Simulation summary

a monoclinic Zr₂OsPtSb₂(101) slab [#11] was studied in DFT-r2SCAN, where its surface energy σ equals 0.97 J m⁻². Within DFT-HSE06, Y3O3N [R-3m] is found to have a computed energy band gap of 3.34 eV. rhombohedral SiAs₂Te₄ [#166] was studied in r2SCAN+D4, where its formation enthalpy equals 0.08 eV/atom. tetragonal Li₂AgTaTe₄ [#111] (temperature: 300) was studied in Boltzmann equation in r2SCAN, where its lattice thermal conductivity (κxx + κyy + κzz)/3 at 300 K (r2SCAN, BTE) equals 1.85 W/(m K), its minimum over directions of the lattice thermal conductivity κl at 300 K from r2SCAN Boltzmann transport equals 1.32 W/(m K), its max/min LTC anisotropy at 300 K (DFT-r2SCAN + BTE) equals 2.18, its mean fractional phonon linewidth ⟨Γ/ω⟩ at T = 300 K from r²SCAN equals 3.3 % and its wave-like tunneling fraction of the lattice thermal conductivity at 300 K from the Boltzmann transport equation with r2SCAN equals 2.41 %. tetragonal Na₂PbNiO₄ [#91] was studied in r2SCAN+U, where its average volume per atom equals 11.7 Å^3/atom. Within r2SCAN's bands fitted to HSE06's (with spin-orbit coupling), monoclinic NaCu₃TiSe₄ [#8] is found to have a HSE06+SOC band gap of the bands used of 1.95 eV. SnTe3O8 [Ia-3] was studied in G0W0@r2SCAN (with r2SCAN's spin-orbit coupling added), where its computed minimum direct band gap (G0W0+SOC) equals 5.17 eV and its computed G0W0+SOC direct–fundamental gap difference equals 0.00 eV. Ba2YAlO5 [P21/c] (temperature: 300) was studied in Boltzmann equation in r2SCAN, where its lattice thermal conductivity (κxx + κyy + κzz)/3 at 300 K (r2SCAN, BTE) equals 1.90 W/(m K), its minimum over directions of the lattice thermal conductivity κl at 300 K from r2SCAN Boltzmann transport equals 1.66 W/(m K), its max/min LTC anisotropy at 300 K (DFT-r2SCAN + BTE) equals 1.27, its mean fractional phonon linewidth ⟨Γ/ω⟩ at T = 300 K from r²SCAN equals 3.5 % and its r2SCAN coherence fraction κC/(κP + κC) at 300 K equals 24 %. rhombohedral lead hafnium oxide [#161] was studied in DFT-r2SCAN, where its high-frequency dielectric constant equals 5.42, its frequency of the lowest Γ-point optical mode equals 52 1/cm and its highest zone-centre vibrational frequency including the LO shift equals 807 1/cm. rhombohedral SrErS₂ [#166] was studied in r2SCAN with the coupling to phonons, where its γ (r2SCAN) equals 4.12 mJ/(mol K²). hexagonal ordered W₀.₈₇₅Mo₀.₁₂₅Te₂ [#187] (temperature: 900, bands: hse06, carriers: electrons, doping: 19) was studied in phonons at Γ and the response to a field (r2SCAN+rVV10), where its AMSET input static dielectric constant ε0 equals 15.3 and its effective energy of the polar optical phonons equals 27 meV. tetragonal NaHgCdInTe₄ [#82] was studied in DFT-r2SCAN, where its formation enthalpy equals -0.54 eV/atom. Ag7NbS6 [Pc] was studied in DFT-HSE06, where its formation enthalpy equals -0.35 eV/atom. Ag4CdSi2Te7 [C2] was studied in DFT-HSE06, where its computed smallest direct gap equals 1.17 eV. a cubic LiAuZn₂(111) slab [#225] was studied in DFT-r2SCAN, where its E_vac − EF equals 3.41 eV. Within r2SCAN+rVV10, the (10-10) surface of gamma-MnS [P63mc] is found to have a surface energy σ of 0.72 J m⁻². TiIr [P4/mmm] was studied in DFT-r2SCAN, where its average volume per atom equals 14.9 Å^3/atom. Experimentally, TiIr (P4/mmm) has a volume of 15.21 Å³/atom (diffraction). Within r2SCAN+rVV10, a rhombohedral AgGe₂SbTe₄(011̄8) slab [#160] is found to have a surface energy σ of 0.41 J m⁻². Within r2SCAN+rVV10, an orthorhombic BPH₄(101) slab [#59] is found to have a surface energy σ of 0.13 J m⁻². tetragonal RuOsBe₂Ge₂ [#99] was studied in DFT-r2SCAN, where its net spin moment equals 0.00 μB per atom. cubic PtGeSe [#198] was studied in DFT-HSE06, where its computed smallest direct gap equals 1.59 eV. orthorhombic ordered In₀.₇₅Ga₀.₂₅P [#31] (bands: hse06, direction: fastest, kelvin: 300, field: 100, length: 50) was studied in ensemble Monte Carlo (on r2SCAN's valleys corrected by HSE06), where its maximum of the electron velocity–field curve equals 1.97 10⁷ cm/s, its applied field needed to bring electrons to 90% of their highest drift velocity equals 9.1 kV/cm, its drop in electron drift velocity from its peak to its value at twice the peak field equals 16 %, its electron drift velocity at 100 kV/cm equals 0.97 10⁷ cm/s, its average energy per electron in an electric field of 100 kV/cm equals 0.645 eV and its electron v_avg from x = 0 to 50 nm under an applied field of 100 kV/cm equals 4.40 10⁷ cm/s. monoclinic CuGeAsTe [#14] was studied in r2SCAN+rVV10, where its formation enthalpy equals -0.03 eV/atom. Within DFT-r2SCAN, trigonal CaAlB₃O₇ [#156] is found to have a high-frequency dielectric constant of 3.08, a frequency of the lowest Γ-point optical mode of -70 1/cm and a highest zone-centre vibrational frequency including the LO shift of 1445 1/cm.